First-principles data

We ran MACE-MPA-0 (machine-learned potential) on Sr2HfRuO6 (space group No. 87) and found that its lowest zone-center optical phonon frequency (negative if imaginary) is -36.25 1/cm.
When an isolated sheet of In6TeSSe4 (uniaxial strain of +3.2% in the sheet plane, transverse to the shortest primitive vector, no Poisson relaxation) is calculated with PBE+rVV10L, the calculated direct gap Eg,dir is 1.287 eV.
We ran r²SCAN on TaGeSi (space group Fdd2) and found that its electronic DOS in a window of about ±0.2 eV centered on the Fermi energy is 0.250 states/eV per atom.
When CaMnZnF6 (space group No. 163) is calculated with r²SCAN, the magnetic moment per atom is 0.6 Bohr magnetons per atom.
When Fe3Pt2 (space group No. 139) is calculated with GGA-PBEsol, the electronic DOS in a window of about ±0.2 eV centered on the Fermi energy is 0.931 states/eV per atom, the spin polarization P close to the Fermi level is -8.86 % and the highest spin magnetic moment among all atomic sites is 2.689 Bohr magnetons.
We ran AM05 on VSnS4 (space group No. 65) and found that its electronic DOS in a window of about ±0.2 eV centered on the Fermi energy is 0.463 states/eV per atom, its spin polarization P close to the Fermi level is 60.76 % and its highest spin magnetic moment among all atomic sites is 1.171 Bohr magnetons.
We ran GGA-PBE on Ni3AgCu2Sn2 (space group No. 25) and found that its electronic DOS in a window of about ±0.2 eV centered on the Fermi energy is 0.581 states/eV per atom.
We ran GGA-PBEsol on ordered HgS0.5Se0.5 (space group No. 156) and found that its incompressibility is 55 GPa.
We ran SevenNet-0+D3(BJ) (machine-learned potential) on ordered Hf0.5Zr0.5GeO4 (space group No. 82) and found that its incompressibility is 221 GPa.
We ran r²SCAN on Pt3ZnO6 (space group No. 65) ([100] axis strained uniaxially by +1%) and found that its E_strained − E_unstrained is 0.922 meV/atom and its uniaxial stress σ (positive in tension) is 2.741 GPa.
When Ni4PtGe3 (space group No. 6) is calculated with GGA-PBEsol, the electronic DOS in a window of about ±0.2 eV centered on the Fermi energy is 0.498 states/eV per atom.
We ran MS2 on an isolated sheet of copper(II) fluoride (remark: doubtful: it includes the strain energy of another functional's geometry) and found that its enthalpy of formation is -1.4 eV/atom.
When ordered ZnSn0.5Ge0.5O3 (space group No. 146) ((10-10) biaxial strain, ε = +3%) is calculated with SevenNet-0 (machine-learned potential), the E_strained − E_unstrained is 16.59 meV/atom and the average in-plane normal stress (+ tensile, − compressive) is 7.926 GPa.
When Ge5Si2C (space group No. 156) is calculated with GGA-PBEsol, the enthalpy of formation is 0.3 eV/atom.
We ran DFT-LDA on ordered Mg0.5Zn0.5Se (space group No. 160) and found that its hole effective mass (harmonic mean over directions) is 0.302 mₑ.
When ordered AlP0.25Sb0.75 (space group No. 25) ((001) biaxial strain, ε = -1%) is calculated with GGA-PBEsol, the lowest zone-center optical phonon frequency (negative if imaginary) is 54.70 1/cm.
When unstrained GaN (2H, P63mc) is measured, the static permittivity is 8.9. When wurtzite gallium nitride (space group No. 186) ((11-20)-plane biaxial strain: +2.4%, cell clamped out of plane) is calculated with GGA-PBE (remark: doubtful), the static εr is 12.
In experiments on unstrained MoSe2 (P63/mmc), the smallest direct gap is 1.54 eV (spectroscopic ellipsometry). When molybdenum diselenide (space group No. 160) (in the unit cell of MoS2) is calculated with GW (G₀W₀@PBEsol), the calculated direct gap Eg,dir is 1.810 eV.
We ran r²SCAN on Cs3Cl2Br (space group Immm) (-3.6% uniaxial strain along [100], other dimensions held) (remark: doubtful) and found that its hole effective mass (harmonic mean over directions) is 1.634 mₑ.
When Ti4CN (space group No. 119) ([100] axis strained uniaxially by +2%) is calculated with GFN1-xTB (tight binding), the volume per atom is 13 Å^3/atom.
When Ba3ZrTi2O9 (space group Amm2) (-2% uniaxial strain along [100]) is calculated with GGA-PBE (remark: doubtful), the hole effective mass (harmonic mean over directions) is 1.417 mₑ.
As measured, HfB2 (P6/mmm) has a shear modulus of 236 GPa (hexagonal, average shear modulus) and a Young's modulus of 500 GPa (298 K). When AlB2-type hafnium diboride (space group No. 191) is calculated with PET-MAD-S 1.6 (machine-learned potential), the polycrystalline shear modulus in the Voigt-Reuss-Hill approximation is 208.1 GPa, the aggregate Young's modulus Y (VRH) is 457.0 GPa, the second-order elastic constant C11 is 457.8 GPa, the second-order elastic constant C12 is 3.24 GPa, the second-order elastic constant C13 is 92.79 GPa and the second-order elastic constant C33 is 414.3 GPa.
We ran GGA-PBEsol on Mg5In (space group P-62m) (+0.8% biaxial strain in the (0001) plane) (remark: doubtful) and found that its electronic DOS in a window of about ±0.2 eV centered on the Fermi energy is 0.432 states/eV per atom.
When FeCoP (space group No. 62) is calculated with GGA-PBE, the magnetic moment per atom is 0.7 Bohr magnetons per atom.
We ran HSE on an isolated sheet of SnSiTe and found that its calculated band gap Eg is 0.0 eV.
Experimentally, unstrained FePd3 (Cu3Au type, Pm-3m) has a saturation moment per atom of 1 μB (approximate value). When FePd3 (space group No. 221) (in the unit cell of FeCo3) is calculated with optB88-vdW, the magnetic moment per atom is 1.0 Bohr magnetons per atom.
We ran r²SCAN on CoNiSi2 (space group No. 26) (remark: doubtful: it includes the strain energy of another functional's geometry) and found that its enthalpy of formation is -0.5 eV/atom.
When ZrTi2N3 (space group No. 10) (+2.4% uniaxial deformation along [010], cell otherwise fixed) is calculated with GGA-PBEsol, the average nearest-neighbor distance is 2.146 Å, the shortest Ti–neighbor distance in the first coordination shell is 2.104 Å and the distance from titanium to the furthest atom in its first coordination sphere is 2.229 Å.
When PbSnAs2 (space group R3m) is calculated with PBE+D3(BJ), the volume per atom is 34 Å^3/atom.
When ordered Ga0.25Al0.75P0.25As0.75 (space group No. 8) ([010] axis strained uniaxially by +0.8%) is calculated with GGA-PBE, the hole effective mass (harmonic mean over directions) is 0.217 mₑ, the E_strained − E_unstrained is 0.482 meV/atom and the uniaxial stress σ (positive in tension) is 0.868 GPa.
When Ru3Ti (space group No. 71) is calculated with PET-MAD-S 1.6 (machine-learned potential), the incompressibility is 234 GPa.
We ran PBEsol+SOC on PbSn (space group No. 216) and found that its electronic DOS in a window of about ±0.2 eV centered on the Fermi energy is 0.183 states/eV per atom and its Fermi-surface average of vF is 7.522 10⁵ m/s.